{"compound": "MgSiO3", "space_group": "C2/m", "system": "(100) surface, 15.5 Å film", "method": "PBE", "calculated min. direct gap [eV]": 3.309, "measured": "bulk MgSiO3 (enstatite, Pbca): band gap 8.8 eV (300 K, normal-incidence specular reflectance)"}
{"compound": "ordered WS1.5Se0.5", "space_group": "C2/m", "system": "atomically thin sheet, 2 ML", "method": "PBE0@PBE", "calculated min. direct gap [eV]": 2.761}
{"compound": "α-MoO3", "space_group": "Pnma", "system": "sheet, 2 layers", "method": "PBE+D2", "calculated min. direct gap [eV]": 2.566, "measured": "MoO3 (orthorhombic alpha-MoO3, Pnma): smallest direct gap 3.2 eV (nanostructure, diffuse reflectance spectroscopy)"}
{"compound": "4H-SiC (10-10)", "system": "d_slab = 5.4 Å, hydrogen termination", "method": "HSE06@PBE", "calculated min. direct gap [eV]": 4.202, "measured": "bulk SiC (cubic, F-43m): smallest direct gap 6.0 eV (300 K)"}
{"compound": "alpha-SnS", "space_group": "Pnma", "system": "(010) surface, 8.1 Å film", "method": "revPBE", "calculated min. direct gap [eV]": 1.201, "measured": "bulk SnS (orthorhombic, Pnma): smallest direct gap 1.3 eV (bulk)"}
{"compound": "BiInSe2Te", "space_group": "R3m", "system": "sheet, 3 layers", "method": "PBE+D3(BJ)", "calculated min. direct gap [eV]": 0.996}
{"compound": "C1 Cs1 N1 O1 (100)", "space_group": "Pnma", "system": "d_slab = 3.9 Å", "method": "PBE", "calculated min. direct gap [eV]": 5.251}
{"compound": "Bi1 Sb1 Se1 Te2", "space_group": "P21/m", "system": "atomically thin sheet, 2 ML", "method": "HSE06@PBE", "calculated min. direct gap [eV]": 0.806}
{"compound": "Bi1 Na1 S1 Se1 (100)", "space_group": "Pmn21", "system": "d_slab = 6.3 Å", "method": "PBE", "calculated min. direct gap [eV]": 1.425}
{"compound": "Hg1 Te1", "system": "(110) slab, t ≈ 12 Å, outermost Te atoms replaced with S", "method": "HSE06@PBE", "calculated min. direct gap [eV]": 0.482}
{"compound": "Ge1 S2 Sb2 Te2", "space_group": "R3m", "method": "HSE06", "calculated min. direct gap [eV]": 0.783}
{"compound": "tetragonal GeS2 (110)", "space_group": "I-42d", "system": "d_slab = 7.9 Å", "method": "PBEsol+D3(BJ)", "calculated min. direct gap [eV]": 1.889}
{"compound": "Al5 As2 P2 Sb1 (010)", "space_group": "Imm2", "system": "d_slab = 6.0 Å", "method": "HSE06", "calculated min. direct gap [eV]": 0.874}
{"compound": "Hf1 Li2 O3 (100)", "space_group": "C2/m", "system": "d_slab = 18.7 Å", "method": "HSE06@PBE", "calculated min. direct gap [eV]": 6.395}
{"compound": "InGaAlSb3", "space_group": "Imm2", "system": "(100) surface, 8.9 Å film", "method": "HSE06@PBE", "calculated min. direct gap [eV]": 1.164}
{"compound": "zinc-blende Si0.5Ge0.5 (110)", "system": "d_slab = 9.8 Å, hydrogen termination", "method": "r2SCAN", "calculated min. direct gap [eV]": 1.314}
{"compound": "Sb2Te3", "space_group": "R-3m", "system": "sheet, 3 layers", "method": "HSE06", "calculated min. direct gap [eV]": 0.426}
{"compound": "Pb6S5Se", "space_group": "P-3m1", "system": "(10-10) surface, 7.3 Å film", "method": "HSE06@PBE", "calculated min. direct gap [eV]": 1.579}
{"compound": "BaAg2TiSe4", "space_group": "I222", "system": "(001) surface, 12.6 Å film", "method": "PBEsol", "calculated min. direct gap [eV]": 0.719}
{"compound": "Hg1 P4", "space_group": "P21/c", "method": "PBEsol", "calculated min. direct gap [eV]": 0.437}
{"compound": "CdI2-type HfSe2", "system": "atomically thin sheet, 2 ML", "method": "LDA", "calculated min. direct gap [eV]": 1.283, "measured": "bulk HfSe2 (1T, P-3m1): smallest direct gap 2.02 eV (reflectivity)"}
{"compound": "Pb1 Se1", "system": "(110) slab, t ≈ 13 Å, outermost Pb atoms replaced with Cd", "method": "HSE06@PBE", "calculated min. direct gap [eV]": 1.019}
{"compound": "In1 Sc1 Se3 (11-20)", "space_group": "P63/mmc", "system": "d_slab = 6.5 Å", "method": "PBE", "calculated min. direct gap [eV]": 0.773}
{"compound": "4H-SnS2", "space_group": "P63mc", "method": "LDA", "calculated min. direct gap [eV]": 1.309, "measured": "SnS2 (P-3m1): smallest direct gap 2.88 eV (optical measurement)"}
{"compound": "cuprite (Cu2O)", "system": "(111) face, d_slab = 5.0 Å", "method": "PBEsol", "calculated min. direct gap [eV]": 0.734, "measured": "bulk Cu2O (Pn-3m): band gap 2.17 eV (300 K, direct)"}
{"compound": "rutile-type SiO2 (110)", "system": "d_slab = 14.8 Å", "method": "PBE+D3", "calculated min. direct gap [eV]": 3.897, "measured": "bulk SiO2 (P42/mnm): optical gap 8.75 eV (single crystal, 290 K, optical absorption threshold)"}
{"compound": "InGa2N3", "space_group": "Cmc21", "method": "HSE06@PBE", "calculated min. direct gap [eV]": 2.152}
{"compound": "galena (PbS)", "space_group": "Fm-3m", "system": "(001) surface, 9.0 Å film", "method": "PBEsol", "calculated min. direct gap [eV]": 0.942, "measured": "bulk PbS (rocksalt, Fm-3m): smallest direct gap 0.41 eV (300 K, direct)"}
{"compound": "B1 SrO (001)", "system": "d_slab = 10.4 Å", "method": "HSE06@PBE", "calculated min. direct gap [eV]": 3.767, "measured": "bulk SrO (NaCl type, Fm-3m): smallest direct gap 5.79 eV (single crystal, 2 K, direct gap at X point)"}
{"compound": "Br2 Ge1 I2 Sn1", "space_group": "P2/m", "system": "atomically thin sheet, 3 ML", "method": "HSE06@PBE", "calculated min. direct gap [eV]": 2.508}
{"compound": "Al2 O3 (11-20)", "space_group": "R3m", "system": "d_slab = 9.0 Å", "method": "PBEsol", "calculated min. direct gap [eV]": 3.478, "measured": "bulk Al2 O3 (sapphire, R-3c): band gap 9.0 eV"}
{"compound": "C2Si", "space_group": "P3m1", "system": "(11-20) surface, 8.8 Å film", "method": "HSE03", "remark": "doubtful: the step to a band edge, which was taken from another method's bands, may not hold here", "calculated min. direct gap [eV]": 0.458}